## hexagonal-diamond Ge, -1.2% biaxial strain in the (11-20) plane
Tersoff (force field) results
volume per atom: 22 Å3/atom
experimental value: unstrained Ge (Fd-3m): volume = 22.64 Å³/atom (298 K, diffraction)

## LaYO2 (R-3m, #166)
PBEsol+U results
minimum optical phonon frequency ω_min at the Γ point (imaginary modes negative): 94.00 cm-1